Compound; Symmetry; System; Method; Result; experiment
orthorhombic Cu3PSe2S2; Pmn21; -; r2SCAN; "density 4.94 g/cm^3; E_compound − E_competing phases 19 meV per atom; E_coh 3.52 eV atom⁻¹"; -
TiSn2O6; P42/mnm; -; HSE06; theoretical minimum direct energy gap 3.54 eV; -
Zr3Te; I-4; -; r2SCAN; "density 7.25 g/cm^3; E_compound − E_competing phases -20 meV per atom; E_coh 5.40 eV atom⁻¹; N(EF) 0.70 per eV per atom"; -
orthorhombic CaAl2S4 (calcium thioaluminate); Fddd; (012) facet; r2SCAN; E_surf 0.51 J/m2; -
orthorhombic ScPtAl (100); Pnma; -; r2SCAN; E_surf 1.60 J/m2; -
orthorhombic K2S5 (potassium pentasulfide); P212121; -; r²SCAN+rVV10; "shear modulus 9 GPa; modulus of elasticity 24 GPa"; -
In5Se5Br; Pmn21; -; r2SCAN; V/N 27.6 Å³/atom; volume 26.48 Å³/atom (diffraction)
ScHf2Sb; I-4; (100) surface; r2SCAN; E_surf 1.48 J/m2; -
orthorhombic LiHgVO4; Cmcm; -; r²SCAN+U; E_form -1.85 eV atom⁻¹; -
orthorhombic Ba4AlSi3; Amm2; -; r2SCAN; E_form -0.47 eV atom⁻¹; -
hexagonal Ca(SH)I; P63mc; -; r²SCAN+rVV10; E_form -1.36 eV atom⁻¹; -
Gd2Co7-type Y2Ni7; -; -; r2SCAN; "density 7.86 g/cm^3; E_compound − E_competing phases -2 meV per atom; E_coh 4.87 eV atom⁻¹; N(EF) 0.76 per eV per atom"; -
ilmenite potassium metaantimonate; -; -; r²SCANh; "theoretical minimum direct energy gap 4.78 eV; theoretical band gap including spin-orbit coupling 4.57 eV; density 4.55 g/cm^3; E_compound − E_competing phases 9 meV per atom"; -
cubic KSr3Nb4O12 (211); Im-3m; -; r2SCAN; E_surf 1.51 J/m2; -
Li2CdTiO4; Pmn21; -; HSE06; E_form -2.31 eV atom⁻¹; -
tetragonal Sc4TiN5; I4/mmm; -; r2SCAN; "r2SCAN Fermi-surface spread of the superconducting gap Δk, including any spin-orbit correction 352 %; clean-limit λL (r2SCAN, SOC-corrected where applicable) 65 nm; clean-limit coherence length (r2SCAN, with any SOC correction) 1002 nm; product λ⟨ω²⟩ of EPC constant and mean square phonon frequency in r2SCAN, with any SOC correction 732 meV²; Allen-Dynes logarithmic average frequency ωln (r2SCAN, any SOC correction included) 34.4 meV"; -
monoclinic Bi2AlSe4Br; C2/m; -; strained cells' levels (r²SCAN, without spin-orbit coupling); conduction-band deformation potential 2.3 eV; -
Heusler Co2NbGa; -; -; r2SCAN; "shear modulus 100 GPa; modulus of elasticity 257 GPa"; -
Hg4TeS3; Pmn21; -; r2SCAN; "EPC constant λ at a p-type doping level of 0.1 holes/atom (r2SCAN) 0.27; ω_log (r2SCAN, 0.1 holes/atom) 5.5 meV; Tc (anisotropic, r2SCAN, 0.1 holes/atom) 0.0 K; r2SCAN-calculated critical temperature for superconductivity at a hole doping level of 0.1 per atom 0.0 K"; -
cubic CaAg2In; Fm-3m; -; G0W0 from r²SCAN; "excited-electron lifetime at 2 eV from one-shot GW 10.2 fs; G0W0 electron inelastic mean free path at 2 eV 9.7 nm; G0W0 electron inelastic mean free path at 5 eV 1.06 nm; inelastic lifetime τ of 2 eV holes in the G0W0 approximation 5.8 fs; hole IMFP at 2 eV (G0W0) 5.2 nm"; -
Y5HfN5; C2/m; -; r2SCAN; "unscreened plasma frequency ωp from the r²SCAN functional 3.89 eV; 300 K resistivity of 8-nm-wide square nanowires calculated with the r²SCAN functional 53.2 micro-ohm cm; r2SCAN electron-phonon resistivity at 77 K in the Ziman approximation 3.04 micro-ohm cm; Drude momentum relaxation time at room temperature calculated with r²SCAN 10.1 fs; relative temperature coefficient of the electron-phonon resistivity, d(ln ρ)/dT, at room temperature 0.431 % per K; maximum-to-minimum directional resistivity ratio from the r²SCAN functional 1.04"; -
orthorhombic NbIrGe; Pnma; -; Eliashberg theory (on r²SCAN's linear response, with PBEsol's spin-orbit correction); "Sommerfeld coefficient γ (r2SCAN, SOC-corrected where applicable) 1.59 mJ/(mol K²); anisotropic Eliashberg Tc (r2SCAN, with any spin-orbit correction) 0.0 K; λ 0.173; isotropic Eliashberg Tc (r2SCAN, SOC-corrected where applicable) 0.0 K; product λ⟨ω²⟩ of EPC constant and mean square phonon frequency in r2SCAN, with any SOC correction 57 meV²; ω_log 15.5 meV"; -
chalcopyrite zinc silicon arsenide; -; -; HSE06; theoretical minimum direct energy gap 1.75 eV; smallest direct gap 2.13 eV (chalcopyrite, 300 K, A transition, pseudodirect material)
α-SnS; Pnma; -; HSE06; "HSE06 Fermi surface complexity factor for electrons 2.2; HSE06 electron effective mass along the lightest direction 0.18 m_e; HSE06 conduction-band effective mass in the heavy-mass direction 0.48 m_e; minimum vertical separation between the two lowest conduction bands near the CBM (HSE06) 0.79 eV; assured HSE06 conduction-band complexity factor 2.2; assured conduction-band density of states effective mass at the HSE06 level 0.42 m_e"; -